DFT results

| Formula | Space group | System | experimental value | Method | Remark | Calculated energy band gap [eV] |
|---|---|---|---|---|---|---|
| LaAgTa2O7 | I-4m2 | -1% uniaxial strain along [110] | - | DFT-PBEsol | - | 1.23 |
| rock-salt BaS | Fm-3m | - | band gap 3.81 eV (an indirect gap, at an unstated temperature) | GW (G0W0 from LDA) | - | 3.57 |
| AlCu | Pm-3m | on the lattice of TiCu | unstrained AlCu (body-centered orthorhombic): band gap 0 eV (metallic, no gap) | DFT (LDA) | - | 0.00 |
| YSc2InN4 | Pmm2 | - | - | DFT-PBE | - | 0.75 |
| ScTaO4 | P-4m2 | at 4.5 GPa | - | DFT-HSE06 | - | 4.08 |
| InAlN2 | P3m1 | at 4.5 GPa | Al0.5In0.5N (alloy, wurtzite, P63mc): optical gap 2.56 eV (film, sputtered on sapphire, degenerate n-type 10^20-10^21 cm-3, Burstein-Moss shifted) | PW91 | - | 0.99 |
| MoW2N3 | I4/mmm | at 2 GPa | - | DFT (LDA) | - | 0.00 |
| SnGeSiN4 | Cm | +1% biaxial strain in the (001) plane, other dimensions held | - | PBE+D3(BJ) | - | 1.15 |
| InGaPAs | R3m | - | - | DFT-PBE | doubtful: the gap is so narrow that the bands may be crossed or inverted | 0.10 |
| Ti2SC MAX phase | - | - | band gap 0 eV (MAX phase, a metal, no gap) | DFT-PBEsol | - | 0.00 |
| Na2Se | P63/mmc | on the lattice of Na2S | - | DFT-PBEsol | - | 1.30 |
| In2LiGe | F-43m | - | - | RPBE | - | 0.00 |
| cubic SnP | - | - | - | PBE+D3 | - | 0.00 |
| MoO3 | Pna21 | +0.75% shear strain between [001] and [010] | unstrained MoO3 (Pnma): band gap 2.8 eV (powder, diffuse reflectance) | HSE06@PBE | - | 3.18 |
| alpha-Li2O | - | - | band gap 8.0 eV (single crystal) | DFT-r2SCAN | - | 5.72 |
| RuAl2 | I4/mmm | -1% biaxial strain in the (001) plane | unstrained RuAl2 (Fddd): band gap 0.3 eV (polycrystal, 95% dense, Arrhenius fit of resistivity above 500 K) | DFT-PBEsol | - | 0.00 |
| Al2AsSb | R3m | -1.5% biaxial strain in the (0001) plane | - | DFT-PBEsol | - | 0.55 |
| TiZrTe4 | P2/m | at 4 GPa | - | r²SCAN+D3(BJ) | - | 0.00 |
| BaO | P4/nmm | - | BaO (Fm-3m): band gap 4.2 eV (single crystal) | GW (G0W0 from PBE) | - | 4.56 |
| SnSiO4 | Cmmm | on the lattice of SnGeO4 | - | HSE06@PBE | - | 2.53 |
| MgMnO3 | R-3 | - | - | DFT-PBEsol | - | 1.84 |
| Mg2PbBr6 | - | two-dimensional crystal | - | HSE06@PBE | - | 4.17 |
| In3P2As | Imm2 | +3% uniaxial strain along [100] | - | DFT-HSE06 | - | 0.64 |
| Ba2HfRuO6 | Fm-3m | +1.5% uniaxial strain along [001], other dimensions held | - | DFT-PBEsol | - | 0.00 |